{"formula": "OZr3", "sg": "P6322", "case": "+1.5% biaxial strain in the (10-10) plane", "xc": "LDA (VWN)", "remark": "doubtful: the average over energy may be far from the value at the Fermi level itself, and can even change the other way", "density of states N(E) averaged over approximately E_F ± 0.2 eV [states/eV per atom]": 0.750}
{"formula": "MgAl7", "sg": "R-3m", "xc": "LDA", "density of states at the Fermi level [states/eV per atom]": 0.389}
{"formula": "PdPb2", "sg": "I4/mcm", "case": "at 0.5 GPa", "xc": "MACE-MPA-0 (machine-learned potential)", "volume per atom [Å3/atom]": 24.1, "measured": "PdPb2 (I4/mcm) at ambient pressure: volume 22.95 Å³/atom (diffraction)"}
{"formula": "MnZn", "sg": "Pm-3m", "case": "-1% biaxial strain in the (110) plane", "xc": "PBEsol", "theoretical density [g cm⁻³]": 7.973, "nearest-neighbor distance averaged over all atoms [angstrom]": 2.521, "shortest Zn–neighbor distance in the first coordination shell [angstrom]": 2.521, "largest Zn–ligand distance in the first coordination shell [angstrom]": 2.548, "strain along the (110) plane normal [%]": 0.565}
{"formula": "Sn2Ge5Si", "sg": "P3m1", "case": "-0.8% biaxial strain in the (0001) plane", "xc": "SevenNet-l3i5 (machine-learned potential)", "total energy per atom referenced to zero strain [meV per atom]": 0.904, "avg. in-plane stress (+ = tension) [GPa]": -0.698}
{"formula": "sodium lanthanum titanate", "sg": "I-42m", "case": "+2.4% biaxial strain in the (100) plane", "xc": "PBEsol", "volume per atom [Å3/atom]": 11.8}
{"formula": "Bi2Sb4SeTe8", "sg": "Cm", "case": "+3% biaxial strain in the (100) plane", "xc": "r2SCAN+D3(BJ)", "volume per atom [Å3/atom]": 33.8}
{"formula": "MoN3Zr2", "sg": "P-3m1", "xc": "AM05", "remark": "doubtful: it includes the strain energy of another functional's geometry", "formation energy per atom [eV atom⁻¹]": -1.29}
{"formula": "CHfNTi", "sg": "Pm", "xc": "LDA", "density of states N(E) averaged over approximately E_F ± 0.4 eV [states/eV per atom]": 0.304}
{"formula": "Co2KMg9", "sg": "P6/mmm", "xc": "PBEsol", "formation energy per atom [eV atom⁻¹]": 0.14}
{"formula": "ordered Si0.5Ge2.5N4", "sg": "Pm", "case": "+1.5% uniaxial strain along [001]", "xc": "HSE06@PBE", "calculated E_g (direct) [eV]": 3.918}
{"formula": "MnN2Sn", "sg": "P3m1", "case": "-0.75% biaxial strain in the (0001) plane", "xc": "LDA", "net spin moment [Bohr magnetons per atom]": 0.54}
{"formula": "Cr3Ir", "sg": "Pm-3n", "case": "+1.6% uniaxial strain along [110]", "xc": "PET-OMAD-S (machine-learned potential)", "volume per atom [Å3/atom]": 12.2, "measured": "unstrained Cr3Ir (Pm-3n): volume 12.71 Å³/atom (diffraction)"}
{"formula": "magnesium selenate", "sg": "Cmcm", "case": "+3% biaxial strain in the (001) plane, other dimensions held", "xc": "HSE06@PBE", "calculated E_g (direct) [eV]": 4.818}
{"formula": "Ge4NiPd2Ru", "sg": "Pm", "xc": "MACE-MPA-0 (machine-learned potential)", "Hill shear modulus [GPa]": 44.33, "E_VRH [GPa]": 118.8}
{"formula": "CoFe", "sg": "R-3m", "case": "-0.75% uniaxial strain along [0001]", "xc": "PBEsol", "lattice constant a [angstrom]": 2.496, "c-axis lattice parameter [angstrom]": 11.99, "theoretical density [g cm⁻³]": 8.841, "nearest-neighbor distance averaged over all atoms [angstrom]": 2.464, "shortest Co–neighbor distance in the first coordination shell [angstrom]": 2.464, "largest Co–ligand distance in the first coordination shell [angstrom]": 2.496, "measured": "unstrained CoFe (phase not stated): density 8.3 g/cm³ (Permendur, nominal 50% Co)"}